DFT results

compound, space group, case, method, remark, result, measured
Ga2TeSe, R3m, -, LDA, -, mean atomic volume 26.2 A^3/atom, -
AlGa3O6, Cm, -, SevenNet-l3i5 (machine-learned potential), -, mean atomic volume 10.6 A^3/atom, -
HfZrO4, P-4m2, -, PBE, -, computed smallest direct gap 4.389 eV, -
EuAgAs, P63/mmc, -, PBE, doubtful, N(E) within ~0.2 eV of EF 0.608 states/eV per atom; spin polarization around the Fermi energy 93.97 %, -
PbS2, I4/mcm, "+1% biaxial strain in the (100) plane, other dimensions held", r2SCAN, -, computed smallest direct gap 1.064 eV, -
CoNi3, R-3m, -, PET-OMat-S (machine-learned potential), -, compression modulus 198 GPa, -
rh-In2O3, -, -, revPBE, -, mean atomic volume 13.7 A^3/atom, volume 12.61 Å³/atom (diffraction)
ScNbSi, Fmmm, -, vdW-DF-cx, -, N(E) within ~0.2 eV of EF 0.575 states/eV per atom, -